Computed values

| Crystal | Symmetry | System | Functional | Remark | Result | lab value |
|---|---|---|---|---|---|---|
| AlIn5As2Sb4 | P3m1 | - | SCAN+rVV10 | - | formation energy -0.18 eV/atom | - |
| VSe | P63/mmc | -0.8% biaxial strain in the (0001) plane | MACE-MPA-0 (machine-learned potential) | not the ground state | volume 17.8 Å³/atom | unstrained VSe (P63/mmc): volume 16.59 Å³/atom (diffraction) |